{"formula": "MnU2O6", "sg": "Immm", "xc": "HSE06 hybrid DFT", "net spin moment [μB/atom]": 0.00}
{"formula": "LiCu2PSe4", "sg": "I-4", "xc": "DFT (PBEsol)", "shear modulus of elasticity [GPa]": 21, "Young's modulus E [GPa]": 57}
{"formula": "Ba2ZrSe2S2", "sg": "I4/mmm", "case": "(001)-oriented surface, against: TiO2", "xc": "r2SCAN+rVV10", "semilocal ionisation potential IP = E_vac − EV [eV]": 4.89, "electron affinity at the semilocal level [eV]": 4.21}
{"formula": "ZrFeSn", "sg": "F-43m", "xc": "r2SCAN meta-GGA", "maximum on-site magnetic moment [Bohr magnetons]": 2.23, "μ_0M_s [T]": 0.35, "absolute DOS spin polarization at EF [%]": 8, "energy of the lowest non-ferromagnetic order relative to the ferromagnetic state [meV per magnetic atom]": 18}
{"formula": "BaPd4AlSi2", "sg": "P4/mmm", "xc": "r2SCAN meta-GGA", "computed bandgap [eV]": 0.00}
{"formula": "Li7AlNb2O10", "sg": "P1", "xc": "r2SCAN meta-GGA", "calculated density [g/cc]": 3.89, "formation energy ΔEcp relative to the most competing phases [meV per atom]": 43, "atomization energy per atom [eV/atom]": 5.45}
{"formula": "Hf3SnC2Sb", "sg": "R3m", "xc": "r2SCAN meta-GGA", "density of states at the Fermi level [per eV per atom]": 0.327}
{"formula": "CuSe", "sg": "P63mc", "case": "(10-11) surface", "xc": "r2SCAN meta-GGA", "surface energy γ [J/m²]": 0.44}
{"formula": "Ag2BeSiO4", "sg": "Pca21", "case": "neutral point defect V_O, O-rich", "xc": "HSE06 hybrid DFT", "energy of formation [eV]": 4.07}
{"formula": "VCoPt2", "sg": "I4/mmm", "case": "neutral point defect v_Co, Co-rich", "xc": "r2SCAN meta-GGA", "energy of formation [eV]": 0.92}
{"formula": "Sr5W3O14", "sg": "Aea2", "case": "(010)-oriented surface", "xc": "r2SCAN meta-GGA", "surface energy γ [J/m²]": 0.80}
{"formula": "B20 CrGe", "sg": "P213", "xc": "DFT (PBEsol)", "net spin moment [μB/atom]": 0.36}
{"formula": "IrSiP", "sg": "Pmn21", "xc": "r2SCAN meta-GGA", "V/N [Å^3/atom]": 15.2}
{"formula": "NiW4Mo3S14", "sg": "R3", "case": "interstitial H", "xc": "the study of a defect (r2SCAN+rVV10, against HSE06's band edges)", "ΔEf of the defect at midgap under optimal growth conditions for its formation [eV]": 1.96}
{"formula": "GaAl3O6", "sg": "R3", "xc": "r2SCAN meta-GGA", "calculated density [g/cc]": 4.67, "formation energy ΔEcp relative to the most competing phases [meV per atom]": 10, "atomization energy per atom [eV/atom]": 6.05}
{"formula": "stannite-type CuZn2GaS4", "case": "(102)-oriented surface", "xc": "r2SCAN meta-GGA", "surface energy γ [J/m²]": 0.59}
{"formula": "TaCr2", "sg": "Fd-3m", "xc": "DFT (PBEsol)", "V/N [Å^3/atom]": 13.4, "measured": "TaCr2 (P63/mmc): volume 14.11 Å³/atom (diffraction)"}
{"formula": "KMg12O10F5", "sg": "P4/mmm", "case": "(100)-oriented surface", "xc": "r2SCAN meta-GGA", "remark": "may be polar", "surface energy γ [J/m²]": 0.99}
{"formula": "NaLi2Sc4W3Mo2Co2", "sg": "P4/mmm", "xc": "r2SCAN meta-GGA", "area-averaged γ of the equilibrium crystal shape (ECS) [J/m²]": 0.69, "percentage of total facet area from the dominant form in the equilibrium morphology [%]": 73, "equilibrium morphology flatness": 5.03, "elongation of the equilibrium crystal shape": 1, "degree of sphericity of the equilibrium crystal habit": 0.61, "formation energy of a 5 nm nanoparticle [eV/atom]": 0.122}
{"formula": "ZrMo3N6", "sg": "Pmn21", "case": "(111) surface", "xc": "r2SCAN meta-GGA", "surface energy γ [J/m²]": 2.46}
{"formula": "aluminum arsenate (AlAsO4)", "sg": "P21/c", "xc": "r2SCAN meta-GGA", "formation energy [eV/atom]": -2.15, "measured": "AlAsO4 (P3121): formation enthalpy -1431.1 kJ/mol (298.15 K)"}
{"formula": "Rh3In5AlTe", "sg": "Fmm2", "xc": "DFT (PBEsol)", "compression modulus [GPa]": 110}
{"formula": "Mg5Sn2Se3I8", "sg": "P-3m1", "xc": "DD-RSH-CAM with spin-orbit coupling", "computed Eg^dir − Eg (DD-RSH-CAM) [eV]": 0.00}
{"formula": "RbCuSi2", "sg": "Fd-3m", "case": "(110)-oriented surface", "xc": "r2SCAN meta-GGA", "workfunction [eV]": 2.61}
{"formula": "TlHfF7", "sg": "P21", "case": "point defect Ag_i", "xc": "r2SCAN meta-GGA", "remark": "may include the filling of a band", "binding energy of a single interstitial Ag atom [eV]": -0.62}
{"formula": "Ni4Cu7Ga", "sg": "P63", "case": "(0001) surface", "xc": "r2SCAN meta-GGA", "remark": "on the NiCuGa side of (0001), next to Cu and Ni", "r2SCAN dissociative adsorption energy of H2 (adjacent fragments) [eV]": -0.40}
{"formula": "Rh3Pt3Sn2Bi4", "sg": "P-3m1", "case": "neutral point defect V_Pt, Pt-rich", "xc": "r2SCAN+rVV10", "energy of formation [eV]": 0.96}
{"formula": "Tl3Ga3(TeO6)(AsO4)2", "sg": "P321", "xc": "HSE06 hybrid DFT", "formation energy [eV/atom]": -1.37}
{"formula": "Na5Bi6Te12", "sg": "P2/m", "xc": "r2SCAN+rVV10", "V/N [Å^3/atom]": 32.8}
{"formula": "HgZn4BeTe6", "sg": "Cm", "xc": "r2SCAN+rVV10", "calculated density [g/cc]": 6.10, "formation energy ΔEcp relative to the most competing phases [meV per atom]": 18, "atomization energy per atom [eV/atom]": 2.64}
{"formula": "NaSnP", "sg": "P63mc", "xc": "r2SCAN meta-GGA", "formation energy [eV/atom]": -0.40}
{"formula": "Fe6AlGe", "sg": "Pmmn", "xc": "r2SCAN meta-GGA", "formation energy [eV/atom]": -0.10}